When monoclinic ScIn4S6 in #12 is calculated with DFT (PBEsol), the computed band gap is 0.00 eV.
When YCrO4 in I41/a is calculated with r2SCAN meta-GGA, the volume is 11.7 Å³ per atom. As measured, YCrO4 (I41/amd) has a volume of 13.17 Å³/atom (diffraction).
When ruthenarsenite (ruthenium arsenide) is calculated with r2SCAN meta-GGA, the bulk modulus is 188 GPa.
When hexagonal Mg2InB2 in #194 is calculated with r2SCAN meta-GGA, the volume is 14.4 Å³ per atom.
When tetragonal MgCd2As2 in #137 is calculated with HSE06 hybrid DFT, the computed band gap is 0.60 eV.
When cubic Lu7SbSe7 in #216 is calculated with r2SCAN meta-GGA, the shear modulus is 46 GPa and the Young's modulus is 115 GPa.
When trigonal GaAl4N5 in #156 is calculated with r2SCAN meta-GGA, the density is 3.87 g/cm³, the energy above competing phases is 25 meV/atom and the cohesive energy is 5.53 eV/atom.
We ran r2SCAN meta-GGA on orthorhombic BiTiVO6 in #18 and found that its electronic permittivity by r2SCAN is 6.14.
We ran r2SCAN meta-GGA on the (10-10) surface of CoNi3 in P63/mmc and found that its surface energy is 2.27 J/m².
When tetragonal ZrNb2Sn in #131 is calculated with r2SCAN meta-GGA, the energy of formation is -0.23 eV per atom.
When tetragonal Mn2Fe2AsSe2 in #129 is calculated with r2SCAN meta-GGA, the density is 6.15 g/cm³, the energy above competing phases is 62 meV/atom, the cohesive energy is 3.90 eV/atom and the states at Fermi level is 0.19 per eV per atom.
When rhombohedral MnFe2TiO6 in #148 is calculated with r²SCAN+U with independent particles and r²SCAN+U's gap, the spread of the onset of absorption between polarisations is 0.07 eV, the electronic permittivity by independent particles is 6.54, the absorption coefficient at 589 nm is 11.23 per μm and the limiting solar efficiency of a film 30 nm thick is 10.1 %.